First-principles data

Task: estimate the PET-OMat-S (machine-learned potential) result for MgZnSn2O6 [R3] (-2% biaxial strain in the (0001) plane).
Answer: E_strained − E_unstrained 9.937 meV/atom and mean in-plane normal stress in the tension-positive convention -6.813 GPa

Task: estimate the revTPSS result for the potassium lanthanum tin oxide KLaSn₂O₆ [P4/mmm] (remark: doubtful: it includes the strain energy of another functional's geometry).
Answer: E_form -2.25 eV atom⁻¹

When AgNbO3 (Pbcm) is measured, the band gap is 2.8 eV (polycrystal, UV-vis absorption).
Q: What does r²SCAN give for silver niobate (AgNbO₃) [Cmcm]?
A: The calculated minimum direct band gap is 1.164 eV.

Q: What does PBE+D3 give for BiSbSe₂Te [R3m] (remark: doubtful: it includes the strain energy of another functional's geometry)?
A: The E_form is -0.25 eV atom⁻¹.